Y2GaGe2 [P4/mbm] | r²SCAN | volume: 21.7 Å³/atom
nickel metavanadate (NiV2O6) [P21/c] | PBEsol | volume: 9.6 Å³/atom; vs experiment: NiV2O6 (P-1): volume = 10.88 Å³/atom (diffraction)
TlPbCl3 [Cmcm] | r²SCAN+rVV10 | volume: 29.9 Å³/atom
CsMoF4 [Pmna] | PBE | volume: 19.5 Å³/atom
CsTiCl3 [P63/mmc] | r²SCAN | volume: 28.3 Å³/atom
wolframite-type magnesium tungsten oxide [P2/c], no spin | r²SCAN | volume: 10.9 Å³/atom; vs experiment: MgWO4 (P2/c): volume = 10.98 Å³/atom (diffraction)
Eu2BS3Br [P21/m] | r²SCAN+rVV10 | volume: 22.9 Å³/atom
Gd2CCl [R-3m] | r²SCAN | volume: 20.3 Å³/atom
Y3Ag3Sn2Se8 [R-3m] | r²SCAN+rVV10 | volume: 24.5 Å³/atom
Gd4NH4 [P-3m1] | r²SCAN | volume: 15.6 Å³/atom
CsSrMn3As3 [P4/nmm] | r²SCAN+rVV10 | volume: 23.9 Å³/atom
PdPtAu2Zn4 [P4/mmm] | PBE | volume: 15.3 Å³/atom
barite-type barium fluoroberyllate | PBE0 | volume: 14.0 Å³/atom; vs experiment: volume = 13.86 Å³/atom (diffraction)
Mn5Ni7Cu4Ge4 [C2] | r²SCAN | volume: 12.2 Å³/atom
KLi2FeO3 [Cmcm] | r²SCAN | volume: 12.0 Å³/atom
Li2MgPb [Fm-3m] | PBE | volume: 19.9 Å³/atom; vs experiment: volume = 19.49 Å³/atom (diffraction)